Computed values

orthorhombic B3N2As [Imm2] by PBE => lattice constant a 2.860 Å, lattice constant b 8.619 Å, lattice constant c 4.046 Å, density 4.508 g/cm³, mean distance to the nearest neighbour 1.668 Å, shortest distance between two atoms 1.604 Å
hcp zinc by PBE => lattice constant a 2.625 Å, lattice constant c 5.094 Å; vs lab value: a = 2.665, c = 4.946 Å (hexagonal)
LiAlO2 [Pna21] by PBEsol => lattice constant a 5.274 Å, lattice constant b 6.280 Å, lattice constant c 4.889 Å; vs lab value: a = 5.28, b = 6.3, c = 4.9 Å (on the paper's own axes)
tetragonal ScN (scandium nitride) [I4/mmm], Si_N defect, -3% biaxial strain in the (001) plane, 1/16 doping by PBE => lattice constant a 3.094 Å, lattice constant c 4.710 Å, mean distance from the doped site to its 6 nearest neighbours 2.401 Å, change in volume per atom 2.363 %
monoclinic BiSb3SeTe5 [Cm] by PBEsol => lattice constant a 19.96 Å, lattice constant b 4.253 Å, lattice constant c 7.378 Å, density 6.898 g/cm³, mean distance to the nearest neighbour 2.965 Å, β of the conventional cell 97.07 °
trigonal intermetallic CoPtNi [P3m1] by PBE => lattice constant a 2.659 Å, lattice constant c 6.300 Å, density 13.47 g/cm³, mean distance to the nearest neighbour 2.522 Å, shortest distance between two atoms 2.453 Å
rhombohedral NaYF4 (sodium yttrium fluoride) [R-3m] by PBE (remark: doubtful) => lattice constant a 3.951 Å, lattice constant c 19.14 Å
trigonal Ge3Si3C2 [P3m1], Sn_Ge defect (next to 1 Ge and 3 Si), on 1 of 12 sublattice sites by r2SCAN => lattice constant a 3.553 Å, lattice constant c 11.98 Å, mean distance from the doped site to its 4 nearest neighbours 2.459 Å, change in volume per atom 1.689 %
ilmenite-type lithium niobate [R-3], Na_Li defect, on 1 of 8 sublattice sites by PBE => lattice constant a 5.267 Å, lattice constant c 14.62 Å, mean distance from the doped site to its 6 nearest neighbours 2.334 Å, change in volume per atom 2.212 %
monoclinic Pt3Pd2Ni3Si4 (platinum palladium nickel silicide) [Pm] by PBE => lattice constant a 6.293 Å, lattice constant b 3.598 Å, lattice constant c 7.174 Å
Ge3Si3N8 [C2], O substituting for N (site 1 of 4), 12.5% O by PBE => lattice constant a 9.516 Å, lattice constant b 6.628 Å, lattice constant c 6.829 Å, mean distance from the doped site to its 3 nearest neighbours 1.930 Å, change in volume per atom 3.324 %
monoclinic intermetallic HgPb2Sn [Cm] by PBEsol => lattice constant a 6.056 Å, lattice constant b 3.410 Å, lattice constant c 10.78 Å, density 11.08 g/cm³, mean distance to the nearest neighbour 3.193 Å, β of the conventional cell 98.98 °
AlB2-type yttrium diboride [P6/mmm] by PBE => lattice constant a 3.294 Å, lattice constant c 3.859 Å, density 5.062 g/cm³, mean distance to the nearest neighbour 2.171 Å, mean distance from Y to its 12 nearest neighbours 2.709 Å; vs lab value: a = 3.298, c = 3.843 Å (hexagonal), density 5.07 g/cm³ (AlB2 type, calculated from lattice constants, X-ray density)
half-Heusler ZrPdSn by r2SCAN => lattice constant a 6.362 Å, density 8.162 g/cm³, mean distance to the nearest neighbour 2.755 Å, mean distance from Zr to its 4 nearest neighbours 2.755 Å; vs lab value: a = 6.321 Å (AgAsMg type, powder), density 8.32 g/cm³ (AgAsMg type, powder, X-ray density)
trigonal TaMoSe3Te [P3m1], Nb_Mo defect, on 1 of 4 sublattice sites by rVV10 => lattice constant a 3.510 Å, lattice constant c 13.26 Å, mean distance from the doped site to its 6 nearest neighbours 2.708 Å, change in volume per atom 0.930 %
monoclinic LiAlW2O8 (lithium aluminum tungsten oxide) [P2] by PBE => lattice constant a 4.590 Å, lattice constant b 5.656 Å, lattice constant c 4.894 Å, density 6.922 g/cm³, mean distance to the nearest neighbour 1.873 Å, mean distance from Al to its 6 nearest neighbours 1.944 Å